Simulation summary

With r²SCAN+rVV10, we obtain for Ta2O5 [Pmm2] (-2% biaxial strain in the (001) plane) a m_h* (harmonic average over directions) of 1.873 m0.
With MACE-MPA-0 (machine-learned potential), we obtain for Ag2CuSn [Pm] a formation energy per atom of 0.04 eV atom⁻¹.
With DFT-PBE, we obtain for a freestanding sheet of aluminium chloride (ε_biax = +1% in plane) (remark: doubtful) an electron band mass of 0.65 m0.
With SCAN, we obtain for Mn2 O8 Sr3 [R-3m] a net magnetization of 0.31 μB per atom.
Calculations on ordered Si0.5Sn0.5 [P3m1] with GFN1-xTB (tight binding) yield a mean atomic volume of 27.5 Å³ per atom.
Measurements on AgNbO3 (Pbcm) find a band gap of 2.8 eV (polycrystal, UV-vis absorption). Calculations on silver niobium oxide [Pm-3m] with GW (G0W0@LDA) yield a calculated minimum vertical band gap of 2.915 eV.
Calculations on Co2 Mn3 O5 [R-3m] with DFT-PBE yield a net magnetization of 1.84 μB per atom.
In experiments on CdI2 (P63mc), the band gap is 3.47 eV (an indirect gap, at an unstated temperature, from the absorption edge). Calculations on 6H-CdI2 [P-3m1] with HSE06@PBE yield a calculated energy gap of 2.98 eV.
Calculations on Zr2WTiO8 [Pm] with r²SCAN+rVV10 (remark: doubtful) yield a density of states N(E) averaged over approximately E_F ± 0.4 eV of 0.238 states/eV per atom and a spin polarization near the Fermi level of 89.67 %.
With revPBE, we obtain for FeCoPdMn [Pmmm] a net magnetization of 1.61 μB per atom.
Calculations on HgSnSTe [P4/mmm] with DFT-PBE yield a mean atomic volume of 27.5 Å³ per atom.
Calculations on ordered Cd0.5Hg0.5I2 [P-4m2] with MACE-MPA-0+D3(BJ) (machine-learned potential) yield a formation energy per atom of -0.74 eV atom⁻¹.
With GFN1-xTB (tight binding), we obtain for ordered PbS0.2Te0.8 [I4/mmm] (remark: without LO-TO splitting) an ω_max(Γ) of 263 cm-1.
With revPBE, we obtain for Fe1 Mo1 [Pm-3m] a mean atomic volume of 14.0 Å³ per atom.
With DFT-HSE06, we obtain for ordered MoS0.5Te1.5 [Imm2] (biaxially strained by +0.5% in the (010) plane) a calculated minimum vertical band gap of 0.924 eV.
Experiment gives unstrained AgCl (Fm-3m) a highest zone-centre phonon of 105 cm⁻¹ (290 K, far-infrared reflection). Calculations on B1 silver(I) chloride ([001]–[110] shear strain: +4.5%) with DFT-PBEsol (remark: without LO-TO splitting) yield an ω_max(Γ) of 124 cm-1.
Experimentally, unstrained Te (P3121) has a hole mass of 0.19 m_e (density-of-states). With WC, we obtain for trigonal tellurium [P3_121] (biaxially strained by +1% in the (0001) plane) (remark: doubtful: the gap is so narrow that the bands may be inverted) a m_h* (harmonic average over directions) of 0.117 m0.
Measurements on LiNbO3 (R3c) find a shear modulus of 68 GPa and a Young's modulus of 170 GPa. Calculations on LiNbO3 [P4mm] with DFT-PBEsol yield a polycrystalline shear modulus in the Voigt-Reuss-Hill approximation of 62.24 GPa, a Young's modulus (Voigt–Reuss–Hill average) of 159.4 GPa, an elastic constant C11 of 291.1 GPa, an elastic constant C12 of 46.12 GPa and an elastic constant C13 of 74.88 GPa.
Calculations on Ge1 O5 W1 [I4mm] with DFT (LDA) (remark: doubtful) yield a m_h* (harmonic average over directions) of 1.457 m0.
With DFT-PBEsol, we obtain for ordered PbS0.25Se0.75 [I4/mmm] an energy relative to the Pmm2 ordering of 0.291 meV/atom.
Calculations on SnPbSiO6 [P2] with MACE-MPA-0 (machine-learned potential) yield a mean atomic volume of 20.0 Å³ per atom.
Calculations on Al2 Co1 Ir1 [P4/mmm] with optB86b-vdW yield a net magnetization of 0.06 μB per atom.
With DFT (LDA), we obtain for Co6 Rh1 Ru1 [Pmm2] a net magnetization of 1.11 μB per atom.
Calculations on C1 Si11 [Pm] (biaxially strained by +0.5% in the (001) plane) with GFN1-xTB (tight binding) yield a density of states N(E) averaged over approximately E_F ± 0.4 eV of 0.098 states/eV per atom, a strain-induced change in total energy of 0.471 meV/atom and a ⟨σ_∥⟩ (tension positive) of 0.835 GPa.
With DFT (LDA), we obtain for BaSb2 [P6/mmm] a density of states N(E) averaged over approximately E_F ± 0.2 eV of 0.540 states/eV per atom and a Fermi-surface average of v_F of 5.469 10⁵ m/s.
Calculations on As1 Bi1 Cd1 Sn1 [R3m] (lattice fixed to that of CdSnSbBi) with DFT-PBEsol (remark: doubtful) yield a density of states N(E) averaged over approximately E_F ± 0.2 eV of 0.102 states/eV per atom.
Calculations on Li1 Na2 S3 [Amm2] with DFT-PBE yield a calculated energy gap of 0.64 eV.
Calculations on Ni1 Sb1 Se4 [P2/m] with RPBE yield a density of states N(E) averaged over approximately E_F ± 0.2 eV of 0.482 states/eV per atom.
Measurements on Au1 Cl1 Te2 (Cmcm) find a = 4.02, b = 11.867, c = 8.773 Å (diffraction, on the paper's own axes). With DFT-PBE, we obtain for Au1 Cl1 Te2 [Cmcm] a length of lattice vector a of 4.116 angstrom, a cell parameter along the b axis of 12.54 angstrom, a c of 8.774 angstrom, a mass per unit volume of 7.152 g cm⁻³, a mean nearest-neighbor separation of 2.848 angstrom and a minimum first-shell coordination distance d_min of Te of 2.717 angstrom.
Calculations on Cd1 Si1 Ti2 [Pmmm] with PET-OMAD-S (machine-learned potential) yield a mean atomic volume of 16.0 Å³ per atom.
With PET-MAD-S 1.6 (machine-learned potential), we obtain for Zn5Se2Te3 [R3m] a B_0 of 51 GPa.
With rigid-ion Morse (force field), we obtain for cubic STO (ε = +1.5% along [001], all other strain components zero) a strain-induced change in total energy of 2.049 meV/atom and a tension-positive uniaxial stress of 3.537 GPa.